Calculated properties

ordered Hf0.5Zr0.5NbO4 (C222)
functional: MACE-MPA-0 (machine-learned potential)
atomic volume: 13.9 Å³/atom

tetragonal γ-LiAlO2
functional: PET-OMAD-S (machine-learned potential)
atomic volume: 10.5 Å³/atom
expt.: volume = 10.43 Å³/atom (345 K, diffraction)

InGa2N3 (Cm), +2% biaxial strain in the (100) plane, other dimensions held
functional: GGA-PBE
calculated E_gap: 0.42 eV

MgSiN2 (P3m1)
functional: PET-OMAD-S (machine-learned potential)
atomic volume: 10.9 Å³/atom